{"compound": "CrMoO₆", "system": "ultrathin sheet, +0.5% equibiaxial in-plane strain", "method": "DFT-PBEsol", "remark": "doubtful", "ionization potential [eV]": 8.7}
{"compound": "TaMoS₄", "space_group": "P6̄m2", "method": "LDA+SOC", "near-Fermi-level density of states (DOS, window half-width ≈ 0.2 eV) [states/eV per atom]": 0.378}
{"compound": "α-Fe", "method": "optB88-vdW", "volume per atom [Å³ per atom]": 11, "experiment": "volume 11.78 Å³/atom (diffraction)"}
{"compound": "ErP", "space_group": "Fm-3m", "method": "WC", "remark": "not the ground state", "highest spin moment of any atom [Bohr magnetons]": 2.671, "experiment": "ordered moment 5.7 μB (powder, for Er, neutron diffraction)"}
{"compound": "PtAl₃", "space_group": "R3̄m", "method": "DFT-PBE", "near-Fermi-level density of states (DOS, window half-width ≈ 0.2 eV) [states/eV per atom]": 0.323, "average Fermi velocity [10⁵ m/s]": 6.228}
{"compound": "Mg₂HfSiO₆", "space_group": "R3", "method": "HSE06@PBE", "computed bandgap [eV]": 6.7}
{"compound": "ZrNb", "space_group": "Cmmm", "method": "DFT-PBEsol", "near-Fermi-level density of states (DOS, window half-width ≈ 0.2 eV) [states/eV per atom]": 1.714, "average Fermi velocity [10⁵ m/s]": 4.241, "isotropic shear modulus μ (Hill approximation) [GPa]": 23.25, "E_VRH [GPa]": 65.84, "Poisson's ratio (Voigt–Reuss–Hill average)": 0.416, "vL (polycrystal) [km s⁻¹]": 4.526}
{"compound": "W3MoSe8", "space_group": "P-6m2", "system": "at 8 GPa", "method": "PBE+D3(BJ)", "harmonic mean of the directional hole effective masses [m0]": 0.691}
{"compound": "Na3AsS3", "space_group": "R3c", "method": "PBE0", "computed minimum direct energy gap [eV]": 4.011}
{"compound": "Nb₂Zr₃Al", "space_group": "R32", "method": "PET-OMat-S (machine-learned potential)", "heat of formation [eV per atom]": 0.0}
{"compound": "SiGe", "space_group": "I-4m2", "method": "SevenNet-0 (machine-learned potential)", "volume per atom [Å³ per atom]": 17}
{"compound": "TaWNb", "space_group": "Amm2", "method": "DFT-r2SCAN", "volume per atom [Å³ per atom]": 17}
{"compound": "Mn₂PI", "space_group": "Cm", "system": "uniaxially strained by -1% along [100]", "method": "DFT-PBE", "maximum distance from I to its first-shell neighbors [Å]": 3.322, "mean transverse normal strain [%]": 0.118}
{"compound": "ZrPtSi", "space_group": "F-43m", "system": "-1.5% biaxial strain in the (001) plane", "method": "LDA (VWN)", "computed minimum direct energy gap [eV]": 1.768}
{"compound": "Zn₃Pb₅O₈", "space_group": "P4mm", "system": "in the Zn₃Sn₅O₈ lattice", "method": "DFT-HSE06", "computed minimum direct energy gap [eV]": 1.814}
{"compound": "La₄Y₂O₉", "space_group": "R3", "method": "DFT-r2SCAN", "CBM effective mass [m0]": 1.14}
{"compound": "PtAgCu2", "space_group": "R-3m", "system": "-1.6% uniaxial strain along [0001]", "method": "PET-OMAD-S (machine-learned potential)", "volume per atom [Å³ per atom]": 14}
{"compound": "YInN₂", "space_group": "Cm", "method": "DFT-PBEsol", "remark": "doubtful", "harmonic mean of the directional hole effective masses [m0]": 0.771}
{"compound": "MnSiSb2", "space_group": "P3m1", "system": "-1.5% biaxial strain in the (0001) plane", "method": "DFT (LDA)", "volume per atom [Å³ per atom]": 25}
{"compound": "Mn₃CoNi₈", "space_group": "P4/mmm", "system": "[001], [100] shear strain component = +1.12%", "method": "DFT (LDA)", "average nearest-neighbor distance [Å]": 2.425, "min. Mn–1NN distance [Å]": 2.421, "maximum distance from Mn to its first-shell neighbors [Å]": 2.464}
{"compound": "Ti₂S₃Se", "space_group": "P3m1", "method": "rev-vdW-DF2", "heat of formation [eV per atom]": -1.4}
{"compound": "Ba₂HfSi₂O₈", "space_group": "P4bm", "method": "r2SCAN+rVV10", "CBM effective mass [m0]": 0.50}
{"compound": "GaAlAsSb", "space_group": "R3m", "method": "DFT-PBEsol", "elastic tensor component C13 [GPa]": 30.84, "elastic tensor component C33 [GPa]": 121.0, "elastic tensor component C44 [GPa]": 30.15}
{"compound": "HgMn3Te4", "space_group": "P-3m1", "method": "DFT-PBE", "computed bandgap [eV]": 0.0}
{"compound": "TiSiC₂", "space_group": "R3m", "method": "DFT-PBEsol", "computed bandgap [eV]": 1.2}
{"compound": "Fe₂PtNi₅", "space_group": "P4/mmm", "method": "DFT-PBEsol", "lattice parameter along the a axis [Å]": 3.573, "c-axis lattice parameter [Å]": 7.071, "calculated density [g/cm^3]": 11.04, "average nearest-neighbor distance [Å]": 2.477, "min. Ni–1NN distance [Å]": 2.461, "maximum distance from Ni to its first-shell neighbors [Å]": 2.567}
{"compound": "CuSn₂ZnO₄", "space_group": "P4mm", "method": "rVV10", "computed bandgap [eV]": 0.0}
{"compound": "BaSrZr₂O₆", "space_group": "Imm2", "system": "external pressure of 4 GPa", "method": "rigid-ion Morse (force field)", "volume per atom [Å³ per atom]": 14}
{"compound": "Zr₂GeSiTe₈", "space_group": "Pmmm", "method": "DFT-PBEsol", "near-Fermi-level density of states (DOS, window half-width ≈ 0.4 eV) [states/eV per atom]": 0.609}
{"compound": "SnSiSe₄", "space_group": "C2", "system": "biaxially strained by -3% in the (010) plane", "method": "DFT-PBEsol", "lattice parameter along the a axis [Å]": 5.607, "unit-cell edge length b [Å]": 12.02, "c-axis lattice parameter [Å]": 10.51, "calculated density [g/cm^3]": 4.359, "average nearest-neighbor distance [Å]": 2.351, "min. Si–1NN distance [Å]": 2.265}
{"compound": "Ge", "system": "ultrathin sheet", "method": "DFT-PBEsol", "near-Fermi-level density of states (DOS, window half-width ≈ 0.2 eV) [states/eV per atom]": 0.116, "in-plane ⟨Y2D⟩ [N/m]": 54.62}
{"compound": "NbN", "space_group": "P-62m", "method": "DFT-PBE", "near-Fermi-level density of states (DOS, window half-width ≈ 0.2 eV) [states/eV per atom]": 0.141}